Calculated properties

Q: What does PET-OMat-S (machine-learned potential) give for V$_{4}$Cr$_{2}$Mn$_{3}$ (P$\bar{3}$m1, No. 164) (remark: without LO-TO splitting)?
A: The maximum zone-center phonon frequency (no LO-TO splitting) is 314 1/cm.

As measured, Pt8Al21 (I41/a) has a = 12.961, c = 10.676 Å (powder X-ray diffraction).
Q: What does r2SCAN give for Pt8Al21 (I41/a)?
A: The lattice constant a is 12.96 Å and the c is 10.69 Å.

Q: What does TASK give for Zr$_{3}$TiMoC$_{5}$ (Cm, No. 8)?
A: The density of electronic states g(E) within roughly 0.4 eV on either side of the Fermi level is 0.200 states/eV per atom.

Q: What does PBEsol give for MoCo$_{3}$Si$_{2}$Ge$_{2}$ (P1, No. 1)?
A: The density of electronic states g(E) within roughly 0.4 eV on either side of the Fermi level is 0.805 states/eV per atom and the energy relative to the composition-weighted average of MoCo$_{3}$Si$_{4}$ and MoCo$_{3}$Ge$_{4}$ in their R3 forms is 9.073 meV per atom.

Q: What does HSE06 give for a (11$\bar{2}$0) slab of BaPdCuGa (R3m, No. 160) (8.7-Å-thick slab)?
A: The density of electronic states g(E) within roughly 0.2 eV on either side of the Fermi level is 0.554 states/eV per atom.

Q: What does r2SCAN give for a neutral Hg-on-S antisite (next to 4 Zn) in HgZn4S5 (I-4) (30-atom cell)?
A: The mean outward relaxation of the nearest neighbours around the defect is 0.290 Å and the maximum displacement of a host atom from its unrelaxed position is 0.298 Å.

Experiment gives bulk PbS0.5Se0.5 (alloy, Fm-3m) a band gap of 0.33 eV (300 K).
Q: What does TASK give for a (110) slab of Pb$_{2}$SSe (P4/nmm, No. 129) (12.3-Å-thick slab)?
A: The calculated min. direct gap is 2.429 eV.

Task: estimate the WC result for a (001) slab of cadmium hexafluorozirconate (Fm$\bar{3}$m, No. 225) (12.7-Å-thick slab).
Answer: VBM depth below vacuum 9.47 eV

Experiment gives SrVSi2O7 (Cmcm) a = 5.33, b = 14.64, c = 7.06 Å (diffraction, on the paper's own axes).
Task: estimate the r2SCAN result for haradaite (SrVSi$_{2}$O$_{7}$).
Answer: lattice constant a 5.308 Å, b lattice parameter 14.60 Å and c 7.031 Å

Q: What does r2SCAN give for a neutral Sn vacancy in Au3InGaSn (P21/m) (24-atom cell, from the pure elements)?
A: The formation energy is 0.72 eV.

Q: What does vdW-DF3-opt2 give for a (101) slab of BaCaGa (P4/nmm, No. 129) (12.9-Å-thick slab) (remark: doubtful: it includes the strain energy of another functional's geometry)?
A: The surface energy per unit area is 0.59 J/m².

Q: What does r2SCAN give for a neutral arsenic antisite on the indium site in In$_{3}$Ga$_{4}$As$_{7}$ (R3, No. 146) (pure-element reservoirs, 28-atom supercell)?
A: The formation energy is 2.12 eV.

Q: What does HSE06 give for a (111) slab of Pd$_{6}$Ag$_{2}$B (Fm$\bar{3}$m, No. 225) (4.6-Å-thick slab)?
A: The calculated band gap is 0.00 eV.

Q: What does PBEsol give for In$_{3}$BiSe (P2$_{1}$/m, No. 11) (remark: without LO-TO splitting)?
A: The maximum zone-center phonon frequency (no LO-TO splitting) is 174 1/cm.

Q: What does HSE06 give for the (001) surface of Y2SnTe4 (C2/m) (13.5 Å film)?
A: The calculated band gap is 1.08 eV.

Task: estimate the r2SCAN result for 1T-platinum ditelluride.
Answer: density of electronic states g(E) within roughly 0.4 eV on either side of the Fermi level 0.371 states/eV per atom

Task: estimate the r2SCAN result for an arsenic atom occupying a silicon lattice site in hexagonal tungsten disilicide (site fraction 1/18).
Answer: calculated HOMO-LUMO energy gap ΔE$_{HL}$ 0.000 eV

Q: What does LDA give for a bismuth atom occupying a magnesium lattice site in Mg$_{2}$Sc$_{3}$MnS$_{8}$ (R$\bar{3}$m, No. 166) (site fraction 1/4)?
A: The density of electronic states g(E) within roughly 0.4 eV on either side of the Fermi level is 0.143 states/eV per atom, the spin polarisation in the vicinity of the Fermi level is 87.42 %, the cell spin magnetic moment is 8.999 Bohr magnetons and the highest spin moment of any atom is 4.119 Bohr magnetons.

Q: What does r²SCAN+D3(BJ)-ATM give for the neutral lanthanum vacancy in lanthanum indate (P2$_{1}$/m, No. 11) (pure-element reservoirs, 30-atom supercell) (remark: doubtful: it includes the strain energy of another functional's geometry)?
A: The formation energy is 14.43 eV.

Q: What does r²SCAN+rVV10 give for the neutral tellurium vacancy (site 6 of 6) in Cd$_{3}$HgZn$_{2}$Te$_{6}$ (P1, No. 1) (pure-element reservoirs, 36-atom supercell)?
A: The formation energy is 1.80 eV.

Task: estimate the r2SCAN result for a (100) slab of Zr$_{4}$TiIn$_{3}$ (I4/mmm, No. 139) (8.7-Å-thick slab).
Answer: density of electronic states g(E) within roughly 0.2 eV on either side of the Fermi level 1.026 states/eV per atom

As measured, bulk Ru (P63/mmc) has a band gap of 0 eV (a metal, no gap).
Q: What does WC give for a (0001) slab of ruthenium metal (R$\bar{3}$m, No. 166) (17.1-Å-thick slab)?
A: The calculated band gap is 0.00 eV.

Task: estimate the r2SCAN result for a (110) slab of Ti$_{2}$RuNiSb$_{2}$ (I$\bar{4}$2d, No. 122) (10.6-Å-thick slab).
Answer: surface energy per unit area 1.72 J/m²

Task: estimate the rVV10 result for SnSb$_{3}$Te$_{6}$ (Cm, No. 8).
Answer: enthalpy of formation -0.14 eV atom⁻¹